First-principles data

1. orthorhombic SnTe$_{3}$ (Pmmn): HSE computed electronic band gap 0.0 eV
2. rhombohedral Sn$_{3}$SbO$_{4}$F$_{3}$ (R3), lattice parameters set to Sn$_{3}$AsO$_{4}$F$_{3}$ values: GGA-PBEsol computed electronic band gap 2.1 eV
3. monoclinic Ag$_{7}$Zn$_{3}$ (C2/m), ε$_{biax}$ = -2% in the (001) plane: HSE computed electronic band gap 0.0 eV
4. rhombohedral ZrMoCN (R3m), at a pressure of 12 GPa: r²SCAN computed electronic band gap 0.0 eV
5. triclinic C$_{12}$H$_{16}$Cl$_{2}$CuN$_{4}$O$_{8}$ (P$\bar{1}$): HSE06+D3(BJ) computed electronic band gap 4.1 eV
6. monoclinic SbIn$_{3}$Se$_{6}$ (P2$_{1}$/m), lattice parameters set to SbIn$_{3}$S$_{6}$ values: HSEsol computed electronic band gap 1.5 eV
7. Ni5PdIn9 (P31m): HSE computed electronic band gap 0.0 eV
8. orthorhombic uranous-uranic oxide (U$_{3}$O$_{8}$) (Cmmm), under biaxial strain of +2.25% in the (010) plane, other dimensions fixed: PBEsol+U (remark: doubtful) computed electronic band gap 0.0 eV; vs measured: U3O8 (Amm2): band gap = 1.89 eV (film, UV-vis spectroscopy)
9. rhombohedral potassium hexafluorobromate(V) (KBrF$_{6}$) (R$\bar{3}$m): RS-DDH computed electronic band gap 7.0 eV
10. tetragonal USn$_{3}$ (P4/mmm), under biaxial strain of +4.5% in the (110) plane, other dimensions fixed: r²SCAN computed electronic band gap 0.0 eV; vs measured: unstrained USn3 (Pm-3m): band gap = 0 eV (a metal, no gap)
11. monoclinic LiLa$_{2}$RuO$_{6}$ (C2/m): PBEsol+DMFT computed electronic band gap 1.1 eV
12. monoclinic TeAsCl (C2/m): LAK computed electronic band gap 0.4 eV
13. U2Rh2Ga (P4/mbm): HSE computed electronic band gap 0.0 eV
14. trigonal Fe$_{7}$Ni$_{2}$ (P$\bar{3}$m1), ε$_{biax}$ = +2.4% in the (0001) plane: BEEF-vdW computed electronic band gap 0.0 eV
15. monoclinic Sc$_{6}$YInAl$_{4}$N$_{12}$ (Cm): GW (G₀W₀@r2SCAN) computed electronic band gap 3.3 eV
16. monoclinic digallium tetrabromide (GaBr$_{2}$) (C2/m), at a pressure of 1.5 GPa: HSE computed electronic band gap 3.4 eV
17. monoclinic Bi$_{2}$SbS$_{2}$ (C2/m), ε$_{biax}$ = +1.5% in the (001) plane: HSE computed electronic band gap 0.7 eV
18. OsTlBr6 (R-3m), +1.5% uniaxial strain along [11-20]: r2SCANh computed electronic band gap 1.4 eV
19. monoclinic PtNb$_{2}$Se$_{6}$ (C2/m), at a pressure of 3 GPa: rev-vdW-DF2 computed electronic band gap 0.0 eV
20. SnSe, sheet: r²SCAN (remark: doubtful: it relaxed to a cell whose proportions differ from the given one's by over 8%) computed electronic band gap 1.5 eV
21. tetragonal LaNiAs$_{2}$ (P4/nmm), ε$_{biax}$ = +1% in the (001) plane: HISS+SOC computed electronic band gap 0.0 eV
22. rhombohedral AlSCl (R3m), +1.6% [11$\bar{2}$0] uniaxial strain: HSE06+D3 computed electronic band gap 4.7 eV
23. MnP-type molybdenum monoarsenide, ε$_{biax}$ = +2% in the (001) plane: MS1 computed electronic band gap 0.0 eV
24. rhombohedral SrLa$_{2}$HfO$_{6}$ (R$\bar{3}$): DD-RSH-CAM computed electronic band gap 6.6 eV